formula  symmetry  case  method  remark  result  lab value
BaAlBO3F2  P-62c  -0.75% [0001] uniaxial strain  HSE06@PBE  -  computed minimum direct energy gap 8.415 eV  unstrained BaAlBO3F2 (P-62c): optical gap 7.52 eV (UV absorption edge)
CdHgSSe  R3m  -1.5% [0001] uniaxial strain  GGA-PBE  doubtful: the gap is so narrow that the bands may be crossed or inverted  computed minimum direct energy gap 0.036 eV  -
rutile FeF2  P42/mnm  [110], [001] shear strain component = +2.25%  HSE  -  computed minimum direct energy gap 3.768 eV; largest local magnetic moment (spin contribution) 3.451 Bohr magnetons  unstrained FeF2 (P42/mnm): ordered moment 4 μB (for Fe, 23 K)
ordered Hg0.5Cd0.5S  P63mc  [0001], [11-20] shear strain component = +2.25%  PW91  -  computed minimum direct energy gap 0.191 eV  -
TeBr2  P42/mnm  pressurized to 2 GPa  HSE  -  computed minimum direct energy gap 1.464 eV  -
HfPtSi  F-43m  -  GW (G₀W₀@PBE)  -  computed minimum direct energy gap 2.673 eV  -
corundum-type In2O3  R-3c  -1% biaxial strain in the (0001) plane  HSE06@PBE  -  computed minimum direct energy gap 2.459 eV  In2O3 (Ia-3): optical gap 3.75 eV (undoped)
Cs2HgF4  I4/mmm  -3% biaxial strain in the (001) plane  B3LYP  -  computed minimum direct energy gap 5.541 eV  -